formula  space group  system  functional  remark  calculated energy gap [eV]  measured
orthorhombic SnSi3 (tin silicide)  Cmcm, orthorhombic  -  r2SCAN  -  0.00  -
Pb3CdS2Se2  R3m  -4.5% uniaxial strain along [11-20]  r2SCANh+SOC  -  0.82  -
monoclinic ScInSe3 (scandium indium selenide)  P21/m, monoclinic  -  HSE06  -  2.06  -
NaCuO  I4/mmm  -  HSE06  -  2.68  -
fluorite cadmium fluoride  -  uniaxial ε_[111] = -2.25%, ε⊥ = 0  evGW@r2SCAN  -  7.01  unstrained CdF2 (cubic fluorite, Fm-3m): band gap = 8.0 eV
LiH3O2  C2/m  -  rVV10  -  4.52  -
rhombohedral MgCdZnSe3 (magnesium cadmium zinc selenide)  R3m, rhombohedral  lattice fixed to that of MgCdZnS3  HSE06  -  2.55  -
cubic LiCu3TiTe4 (lithium copper titanium telluride)  P-43m, cubic  -  rev-vdW-DF2  -  0.97  band gap = 1.34 eV (powder, diffuse reflectance)
zinc telluride  -  +4.5% shear deformation between [110] and [001]  r2SCAN  -  1.62  unstrained ZnTe (F-43m): band gap = 2.26 eV (298 K)
orthorhombic MnAlF5 (manganese aluminum fluoride)  Immm, orthorhombic  (100)-plane biaxial strain: +0.8%  LDA  -  2.04  -
LaRu2GeP  I4mm  -  TPSS  -  0.00  -
tetragonal Mo2RuRh3Si2 (molybdenum ruthenium rhodium silicide)  I4mm, tetragonal  -  LDA (VWN)  -  0.00  -
tetragonal Ag-Pd compound AgPd  P4/nmm, tetragonal  4:4 superlattice  HSE06  -  0.00  -
trigonal B1 Ga2 P3  P3m1, trigonal  +2.4% strain applied along the [0001] axis  evGW0@r2SCAN  doubtful: the k-points may have missed a band edge, or a crossing of bands  1.67  -
Sc2YAl2N5  R3m  +1.5% biaxial strain in the (0001) plane  HISS  -  1.76  -
tetragonal Cd2 P4 Si1 Sn1  I-4, tetragonal  -  HSE06  -  1.97  -
tetragonal K2BaMgP2 (potassium barium magnesium phosphide)  P-4m2, tetragonal  -  r2SCAN  -  0.83  -
rhombohedral KTlI2 (potassium thallium iodide)  R3m, rhombohedral  -  RS-DDH+SOC  -  4.08  -
CuInGa4O8  F-43m  -  HSE06  doubtful  0.45  -
orthorhombic Hg5 S2 Te3  Imm2, orthorhombic  -  PBEsol+D3(BJ)  -  0.00  -
monoclinic Hf2 S2 Se4 Ti1  C2/m, monoclinic  -  HISS  -  1.16  -
CoNi2Cu  R-3m  -  PBEsol+DMFT  -  0.00  -
monoclinic C1 Ga3 Ge1 N3  Pm, monoclinic  -  HSE06  -  3.24  -
KRhSSe  R3m  -  HSE06  -  2.05  -
monoclinic lanthanum niobate  C2/m, monoclinic  -  DD-PBE0  -  5.36  LaNbO4 (monoclinic fergusonite, C2/c): band gap = 4.35 eV (powder, UV-vis diffuse reflectance)
Ba2SrPbPt2O6  Cm  -  PBEsol  -  0.34  -
tetragonal Ca4 S1 Se3  P4/mmm, tetragonal  -  HLE16  -  3.04  -
orthorhombic calcium peroxide  Immm, orthorhombic  (100)-plane biaxial strain: -2.25%  DSH  -  6.38  -
cubic Ru-Cu compound Ru7Cu  Fm-3m, cubic  -  LAK  -  0.00  -
trigonal InGaAl2N4 (indium gallium aluminum nitride)  P3m1, trigonal  -  HSE06  -  2.31  -
monoclinic Ca1 Ge4 O9  C2, monoclinic  -  r2SCAN+D3(BJ)-ATM  -  3.99  -
tetragonal aluminum antimonide  P42/mnm, tetragonal  -  r2SCAN+D3(BJ)  -  1.11  AlSb (F-43m): band gap = 1.63 eV (300 K)